When NbTaN2F2 in Pmm2, #25 is calculated with DFT-r2SCAN, the net moment is 0.00 μB/atom.

We ran r2SCAN+rVV10 on TlICl in P21/c, #14 (window: 150 450) and found that its strongest Raman line between 150 and 450 cm⁻¹ is 186 cm⁻¹, its scattering efficiency of the strongest Raman line between 150 and 450 cm⁻¹ is 9861.6 10⁻⁹ per cm and steradian, its scattering efficiency of all the Raman lines between 150 and 450 cm⁻¹, longitudinal ones aside is 13706.9 10⁻⁹ per cm and steradian, its share of the strongest Raman line between 150 and 450 cm⁻¹ in the area of all above 50 cm⁻¹, longitudinal ones aside is 61 % and its highest vibration at the zone centre, without the longitudinal shift is 186 cm⁻¹.

When tantalum nickel germanide (Ta4NiGe) in I422, #97 is calculated with DFT-r2SCAN, the energy of formation is -0.37 eV/atom.

When bismuth tungsten oxide (Bi2WO6) in Fmm2, #42 is calculated with DFT-HSE06, the energy of formation is -1.64 eV/atom. In experiments on Bi2WO6 (Pca21), the formation enthalpy is -1441 kJ/mol (oxide-melt solution calorimetry).

We ran DFT-PBEsol on intermetallic MgPd2Ga in Fm-3m, #225 and found that its energy of formation is -0.72 eV/atom.

We ran DFT-r2SCAN on Th(SO4)2 in P4/nnc and found that its energy of formation is -2.26 eV/atom. In experiments on Th(SO4)2 (phase not stated), the formation enthalpy is -2542.6 kJ/mol (298 K).

When NbSnO3F in Cc, #9 is calculated with DFT-HSE06, the computed least direct gap is 2.89 eV.

When strontium cadmium oxide (SrCd2O3) in P-3m1, #164 is calculated with DFT-HSE06, the volume is 14.2 Å³/atom.

We ran anisotropic Eliashberg theory in PBEsol on C14 Mg2Ca and found that its superconducting temperature by anisotropic Eliashberg theory is 0.0 K.

When barium lead sulfide (BaPb2S3) in Pmmn, #59 is calculated with r2SCAN+rVV10, the volume is 28.6 Å³/atom.

When palladium aluminum oxide (PdAlO2) in R-3m, #166 is calculated with r2SCAN, for the best-conducting or the mean polarisation, the photon energy at which transitions between bands give an ε2 of 1 for the best-conducting or the mean polarisation is 0.54 eV and the energy of the lowest plasmon for the best-conducting or the mean polarisation is 3.23 eV.

When RaTeI in P4bm is calculated with DFT-r2SCAN, the volume is 43.3 Å³/atom.